Computed values

Y3ScMg (C2/m); r2SCAN; log moment slope with log volume 0.69; hydrostatic bulk modulus 42.7 GPa
MnRh5Zn4 (P4/mmm, #123); r2SCAN; log moment slope with log volume 0.71; hydrostatic bulk modulus 190 GPa
CrFe2Ir (I-4m2, #119); r2SCAN; log moment slope with log volume 1.05; hydrostatic bulk modulus 177 GPa
Mn4ZnInC2 (P-6m2, #187); r2SCAN; log moment slope with log volume 0.68; hydrostatic bulk modulus 139 GPa
Zr5Fe4Cu (P4/mmm, #123); r2SCAN; log moment slope with log volume 2.93; hydrostatic bulk modulus 106 GPa
Cr2CoIr5 (Amm2, #38); r2SCAN; log moment slope with log volume 3.25; hydrostatic bulk modulus 246 GPa
LaY2Co6 (P6/mmm, #191); r2SCAN; log moment slope with log volume 0.88; hydrostatic bulk modulus 96.4 GPa
Hf2VFe3 (R-3m); r2SCAN; log moment slope with log volume 2.01; hydrostatic bulk modulus 135 GPa
Gd4CoCd (F-43m, #216); r2SCAN; log moment slope with log volume 0.27; hydrostatic bulk modulus 49.8 GPa
ScCo2RuC (P4/mmm, #123); r2SCAN; log moment slope with log volume 2.79; hydrostatic bulk modulus 203 GPa
ScZrCo (Cm, #8); r2SCAN; log moment slope with log volume 2.34; hydrostatic bulk modulus 87.7 GPa
CaMnC (P4/nmm); r2SCAN+rVV10; log moment slope with log volume 0.45; hydrostatic bulk modulus 68.4 GPa
Fe3Co2Ir3 (Pmmm, #47); r2SCAN; log moment slope with log volume 0.45; hydrostatic bulk modulus 235 GPa
Ca3LaNi8 (R3m, #160); r2SCAN; log moment slope with log volume 10.2; hydrostatic bulk modulus 101 GPa
Ag2CoF5 (Pbam); r2SCAN+U+rVV10; log moment slope with log volume 0.00; hydrostatic bulk modulus 79.3 GPa
YSc (Pmma); r2SCAN; log moment slope with log volume 0.35; hydrostatic bulk modulus 46.9 GPa
Fe3Zn (Cmmm, #65); r2SCAN; log moment slope with log volume 0.50; hydrostatic bulk modulus 154 GPa
Hf6VSb2 (P-62m, #189); r2SCAN; log moment slope with log volume 7.90; hydrostatic bulk modulus 115 GPa
Fe2AlB2 (Cmmm, #65); r2SCAN; log moment slope with log volume 0.59; hydrostatic bulk modulus 229 GPa [observed: bulk modulus = 162.4 GPa (298 K, mechanical resonance)]
BaSc(PO4)2 (P-3m1, #164); r2SCAN; log moment slope with log volume 0.15; hydrostatic bulk modulus 68.8 GPa
TaMnPd6 (P4/mmm); r2SCAN; log moment slope with log volume 0.14; hydrostatic bulk modulus 186 GPa
Cs(O2)4 (C2/m, #12); r2SCAN; log moment slope with log volume 0.31; hydrostatic bulk modulus 10.9 GPa
Fe3Sn (Pmmn, #59); r2SCAN; log moment slope with log volume 0.57; hydrostatic bulk modulus 117 GPa
Ti4CrAl3 (P4/mmm, #123); r2SCAN; log moment slope with log volume 4.37; hydrostatic bulk modulus 122 GPa